Calculated properties

1. IrNi2MgB (P4/mmm): OFR2 calculated band gap 0.00 eV
2. monoclinic silver diphosphide (#14), ε_biax = -1% in the (100) plane: PBEsol calculated band gap 0.47 eV
3. orthorhombic InAl2BAs4 (#38), at the lattice parameters of InAl2BP4: LDA (remark: doubtful: the gap is so narrow that the bands may be crossed or inverted) calculated band gap 0.09 eV
4. Ta5W3 (Cmmm): MS-PBEl calculated band gap 0.00 eV
5. monoclinic tritin tetroxide (#14), +2% strain along [001], no Poisson relaxation: TM calculated band gap 1.82 eV; vs expt.: Sn3O4 (P21/c): band gap 2.46 eV (powder, nanostructure, UV-vis diffuse reflectance)
6. tetragonal strontium silver sulfide (SrAg2S2) (#141), +2% [110] uniaxial strain: LDA calculated band gap 1.96 eV
7. tetragonal SrCu2SiSe4 (#121): HSE06 calculated band gap 1.77 eV
8. trigonal molybdenum chloride (MoCl6) (#162), P = 1.5 GPa: PBE0 calculated band gap 2.50 eV
9. rhombohedral magnesium zinc oxide (Mg2Zn3O5) (#166): PBEsol calculated band gap 2.02 eV; vs expt.: Zn0.6Mg0.4O (alloy, wurtzite, P63mc): optical gap 4.35 eV (film, 298 K, approximate, excitonic absorption edge, barrier layers, optical transmittance)
10. tetragonal europium aluminum gallium silicide (EuAl2GaSi) (#107): r²SCAN+SOC calculated band gap 0.00 eV
11. rhombohedral Bi2Te3 (R-3m), at 4.5 GPa: M06-2X calculated band gap 2.91 eV; vs expt.: Bi2Te3 (R-3m) at ambient pressure: band gap 0.15 eV (300 K)
12. rutile stannic oxide (#136), P = 4.5 GPa: WC calculated band gap 1.21 eV; vs expt.: SnO2 (P42/mnm) at ambient pressure: band gap 3.62 eV (300 K)
13. HfSnSSe3 (P3m1), at 1.5 GPa: mTASK calculated band gap 1.42 eV
14. cubic Zr3GeO8 (#215): HSE06 calculated band gap 5.75 eV
15. B2 ruthenium aluminide, ε_biax = -0.5% in the (110) plane: PBEsol calculated band gap 0.00 eV; vs expt.: unstrained RuAl (Pm-3m): band gap 0 eV (metallic, no gap)
16. trigonal tellurium (#152), +1% [0001] uniaxial strain: WC calculated band gap 0.34 eV; vs expt.: unstrained Te (P3221): band gap 0.33 eV
17. tetragonal Pt5AlGa intermetallic (#123): PBEsol calculated band gap 0.00 eV
18. rhombohedral WSSe (#160), ε_biax = +1.5% in the (0001) plane: HSE06+D3(BJ) calculated band gap 1.23 eV; vs expt.: WSSe (R3m): optical gap 1.84 eV (film, 1 layer, photoluminescence band centre)
19. CuSnS3 (R-3), -1.5% uniaxial strain along [0001]: HSE06+D3(BJ) calculated band gap 0.00 eV
20. GaBr2I (P63/mmc), -1.5% biaxial strain in the (11-20) plane, other dimensions held: HISS calculated band gap 2.02 eV
21. cubic erbium palladium antimonide (ErPdSb) (#216): HSE06 (remark: doubtful) calculated band gap 0.26 eV; vs expt.: band gap 0.28 eV (polycrystal, Arrhenius slope of high-temperature resistivity)
22. rhombohedral tin silicide (SnSi3) (#160): r2SCAN calculated band gap 0.23 eV
23. cubic LiMgCuSn intermetallic (#216), at the lattice parameters of LiMgPtSn: HISS calculated band gap 0.00 eV
24. AgCuCdSnSeS3 (P1), +1.5% biaxial strain in the (010) plane: HISS calculated band gap 1.63 eV
25. rhombohedral tin mercury zinc telluride (SnHg2Zn2Te5) (#160): LDA calculated band gap 0.00 eV
26. spinel magnesium orthogermanate, +2.4% [001] uniaxial strain: HSE06 calculated band gap 5.11 eV; vs expt.: Mg2GeO4 (spinel, Fd-3m): optical gap 5.1 eV (film, spectroscopic ellipsometry)
27. rhombohedral In4PAsSb2 (#160): GAM calculated band gap 0.00 eV
28. KRbZnSnTe4 (I222): DD-PBE0 calculated band gap 1.55 eV
29. trigonal Ga4P3As (#156): N12-SX calculated band gap 1.95 eV; vs expt.: GaP0.75As0.25 (alloy, F-43m): band gap 2.12 eV (300 K, indirect, single-crystal epitaxial film, optical measurement)
30. trigonal InAl2P2N (#156): HSE06 calculated band gap 0.79 eV
31. rhombohedral Ti3Si4C7 (#160): HSE12s+SOC calculated band gap 1.47 eV
32. wurtzite cadmium selenide, P = 2 GPa: PBEsol+D3 calculated band gap 0.88 eV; vs expt.: CdSe (hexagonal, P63mc) at ambient pressure: band gap 1.8 eV